Simulation summary

Q: What does DFT (PBEsol) give for ZrTiCoPd (space group P4mm)?
A: The volume is 15 Å³ per atom.

Task: estimate the HSE06 hybrid DFT result for trigonal Rb2AgCoCl6 (space group P-3m1, No. 164).
Answer: volume 29 Å³ per atom

Q: What does rev-vdW-DF2 give for ZrSnMoSe6 (space group P-31c)?
A: The volume is 24 Å³ per atom.

Q: What does SevenNet-0 (machine-learned potential) give for Ba3Sc2O6 (space group I4/mmm)?
A: The volume is 17 Å³ per atom.

Task: estimate the PET-OMat-S (machine-learned potential) result for tetragonal Mg3Ir2Ag (space group P4/mmm, No. 123).
Answer: volume 16 Å³ per atom

Task: estimate the r2SCAN meta-GGA result for orthorhombic BaCaSnAs2 (space group Cmc21, No. 36).
Answer: volume 31 Å³ per atom

Task: estimate the DFT (PBEsol) result for Ag8Au2Sn2BiSb3 (space group Fmm2).
Answer: volume 20 Å³ per atom

Task: estimate the PET-OMat-S+D3(BJ) (machine-learned potential) result for MgAl2SeS3 (space group Cm).
Answer: volume 22 Å³ per atom

Q: What does PET-MAD-S 1.6 (machine-learned potential) give for monoclinic Hf3ZrGaSi (space group C2, No. 5)?
A: The volume is 19 Å³ per atom.

Q: What does rev-vdW-DF2 give for trigonal VReMoO8 (space group P3m1, No. 156)?
A: The volume is 15 Å³ per atom.

Q: What does MACE-MPA-0 (machine-learned potential) give for monoclinic Nb3Ta2N5 (space group Cm, No. 8)?
A: The volume is 11 Å³ per atom.

Task: estimate the r2SCAN meta-GGA result for orthorhombic MgHgZn2Te4 (space group Fmm2, No. 42).
Answer: volume 31 Å³ per atom

Q: What does r2SCAN+D3(BJ)-ATM give for orthorhombic TaVGe (space group Pnma, No. 62)?
A: The volume is 15 Å³ per atom.

Task: estimate the rev-vdW-DF2 result for Zr2SSe3 (space group Pmn21).
Answer: volume 25 Å³ per atom

Q: What does DFT (PBEsol) give for monoclinic CoPdNi (space group C2/m, No. 12)?
A: The volume is 12 Å³ per atom.

Q: What does PET-OMat-S (machine-learned potential) give for cubic YRhPdIn (space group F-43m, No. 216)?
A: The volume is 19 Å³ per atom.

Q: What does MACE-MPA-0 (machine-learned potential) give for cubic Ni2CuSn (space group Fm-3m, No. 225)?
A: The volume is 13 Å³ per atom.
Measurements on it find a volume of 13.05 Å³/atom (diffraction).

Q: What does DFT (PBEsol) give for orthorhombic YScNi2Zn (space group Imm2, No. 44)?
A: The volume is 17 Å³ per atom.

Q: What does PET-OMat-S (machine-learned potential) give for tetragonal Cd2SeS (space group P-4m2, No. 115)?
A: The volume is 28 Å³ per atom.

Task: estimate the DFT (PBEsol) result for rhombohedral BaTiH4 (space group R-3m, No. 166).
Answer: volume 11 Å³ per atom

Task: estimate the HSE06 hybrid DFT result for tetragonal Zn2GeTe4 (space group I-42m, No. 121).
Answer: volume 31 Å³ per atom

Task: estimate the vdW-DF-cx result for tetragonal LiAgAl2Se4 (space group I-4, No. 82).
Answer: volume 24 Å³ per atom

Q: What does PET-MAD-S 1.6 (machine-learned potential) give for tetragonal LaRh2Si2 (space group I4/mmm, No. 139)?
A: The volume is 18 Å³ per atom.

Task: estimate the PET-OMat-S (machine-learned potential) result for rhombohedral Sc2CS (space group R-3m, No. 166).
Answer: volume 15 Å³ per atom